Calculated properties

| formula | symmetry | case | experiment | theory | remark | computed bandgap energy [eV] |
|---|---|---|---|---|---|---|
| TlCl | Fm-3m | (001) surface, 9.5 Å film | bulk TlCl (cubic, Pm-3m): band gap = 3.2 eV | GW (G0W0@r2SCAN) | - | 5.0 |
| Sc₃NiAl₃Si₂(101̄0) surface | P6̄2m | film 17.0 angstroms in thickness | - | HSE06 | - | 0.0 |
| Na2PdCl6 | R-3 | sheet, 4 layers | - | LDA | - | 1.7 |
| HfH₂Se₂(110) surface | C2/m | film 13.2 angstroms in thickness | - | HSE06 | - | 1.8 |
| HfPdSb | Pnma | - | - | HSE06 | - | 0.0 |
| LaRu₂GeP(100) surface | I4mm | film 4.1 angstroms in thickness | - | r2SCAN | - | 0.0 |
| K₂AlF₆(101̄0) surface | P3̄m1 | film 9.7 angstroms in thickness | - | r2SCAN | doubtful: a missing or small moment may come from starting with too little spin, or none | 0.0 |
| Sr₃Mn₂NiO₉ | P3̄m1 | - | - | HSE06 | - | 0.0 |
| Y₃Ni₂Si₂(100) surface | Immm | film 6.0 angstroms in thickness | - | r2SCAN | - | 0.0 |
| Ca2Cu2Ga | C2/c | (010) surface, 11.1 Å film | - | HSE12s | - | 0.0 |
| Sc3BiTe2 | Immm | (001) surface, 18.6 Å film | - | HSE12s | - | 0.0 |
| CsO | Cmce | (110) surface, 10.6 Å film | - | HSE06 | - | 2.0 |
| Cs₃ClBr₂(101̄0) surface | P3̄m1 | film 17.4 angstroms in thickness | - | HISS | - | 5.0 |
| NiSbTe(001) surface | P2₁3 | film 12.5 angstroms in thickness | - | HSE06 | - | 0.0 |
| TaRuSi | P2₁/m | - | TaRuSi (oI36, Ima2): band gap = 0 eV (a metal, no gap) | r2SCAN | - | 0.0 |
| germanium(IV) oxide (GeO₂) | Pna2₁ | - | GeO2 (rutile, P42/mnm): band gap = 4.68 eV | r2SCAN+D3(BJ) | - | 4.4 |
| BaMgF4 | Cmc21 | (010) surface, 7.3 Å film | bulk BaMgF4 (Cmc21): optical gap = 9.5 eV (absorption onset from transmission and excitation spectra) | HSE12 | - | 9.1 |
| Ca₄Pt₂Pd | R3̄m | - | - | sX-LDA | - | 0.0 |
| MnRuCoGa(110) surface | F4̄3m | film 8.2 angstroms in thickness | - | HSE06 | - | 0.0 |
| MoNiB₂ | - | (001)-cut slab, thickness ≈ 13 Å, indices referred to the ordered cell, Pt substituted for the outermost Ni | - | PBEsol | - | 0.0 |
| Cu₃SbTe₃Se | Cm | - | - | PBEsol | - | 0.0 |
| Zr3N | R-3c | - | - | HSEsol | - | 0.0 |
| Ti4CuAg5 | Amm2 | - | - | HISS | - | 0.0 |
| Mg₂Pb₃S₃Se₂(112̄0) surface | R3̄m | film 8.0 angstroms in thickness | - | AM05 | - | 1.9 |
| ordered ZnS₀.₂₅Se₀.₇₅(010) surface | Cm | film 3.9 angstroms in thickness | - | BEEF-vdW | - | 2.5 |
| BaY₂Ag₃(110) surface | P4/mmm | film 7.9 angstroms in thickness | - | HSE06 | - | 0.0 |
| Nb₄NiInC₂(112̄0) surface | P6̄m2 | film 7.8 angstroms in thickness | - | HISS | - | 0.0 |
| CdZn₂SeTe₂ | I4̄m2 | - | - | HSEsol | - | 1.5 |
| ordered In₀.₈Al₀.₂N(010) surface | Cm | film 6.9 angstroms in thickness | - | HISS | - | 2.1 |
| InSbTe2 | R3m | (11-20) surface, 6.4 Å film | - | sX-LDA | doubtful: the gap is so narrow that the bands may be crossed or inverted | 0.1 |
| Pb₆S₅Te(110) surface | P2/m | film 11.0 angstroms in thickness | - | HSE06 | - | 1.3 |
| IrAl₃(100) surface | P4₂/mnm | film 16.3 angstroms in thickness | - | LDA | - | 0.0 |